First-principles data

Calculations on EuF2 (Fm-3m) with r²SCAN+D3 (remark: without LO-TO splitting) yield a highest zone-center phonon frequency of 292 cm⁻¹. Experiment gives MgB4 (Pnma) a formation enthalpy of -71.93 kJ/mol (calorimetry). Calculations on MgB4 (Pnma) with MACE-MPA-0 (a learned potential that was trained on PBE), at its own relaxed structure and not DFT's yield a formation energy of -0.1 eV per atom. Experiment gives GaInO3 (P63/mmc) a = 3.31, c = 12.039 Å (diffraction). With revPBE, we obtain for hexagonal GaInO3 a lattice constant a of 3.385 Å and a lattice constant c of 12.296 Å. When Na2Ga2GeS6 (Fdd2) is measured, the volume is 23.31 Å³/atom (293 K, diffraction). With vdW-DF2, we obtain for Na2Ga2GeS6 (Fdd2) a volume of 25 Å³ per atom. With DFT-PBE, we obtain for rutile ZnF2 (P42/mnm) an electronic permittivity of 2.57. As measured, SiP2 (Pa-3) has a volume of 15.36 Å³/atom (diffraction). Calculations on cubic SiP2 with SCAN yield a volume of 16 Å³ per atom. Experimentally, VLuO4 (I41/amd) has a volume of 12.80 Å³/atom (298 K, diffraction). Calculations on zircon-type VLuO4 with BEEF-vdW yield a volume of 13 Å³ per atom. Experiment gives AlCr2C (P63/mmc) a shear modulus of 116 GPa (sample of density 5.1 g/cm3), a Young's modulus of 278 GPa (polycrystal, 298 K, hot-pressed at 1400 C for 1 h) and a Poisson's ratio of 0.2. With revPBE, we obtain for AlCr2C MAX phase an isotropic shear modulus of 127 GPa, an isotropic Young's modulus of 304 GPa, an isotropic Poisson's ratio of 0.197, an elastic constant C11 of 334 GPa, an elastic constant C12 of 66.2 GPa and an elastic constant C13 of 90.9 GPa.